DFT results

1. monoclinic LiScZr2O6 (space group C2/m, monoclinic): r2SCAN computed bandgap energy 3.97 eV
2. 1T-TaS2 (space group P-3m1), +1% uniaxial strain along [1-100]: PBE+D3(BJ) computed bandgap energy 0.00 eV
3. orthorhombic zinc germanium dinitride (space group Pna21, orthorhombic), under biaxial strain of +2.4% in the (010) plane, other dimensions fixed: HSE06@PBE computed bandgap energy 2.61 eV [experimental value: unstrained ZnGeN2 (Pna21): band gap 3.2 eV]
4. vacancy-ordered double perovskite cesium hexachloroplatinate(IV): HSE03 computed bandgap energy 3.16 eV [experimental value: optical gap 2.16 eV (powder)]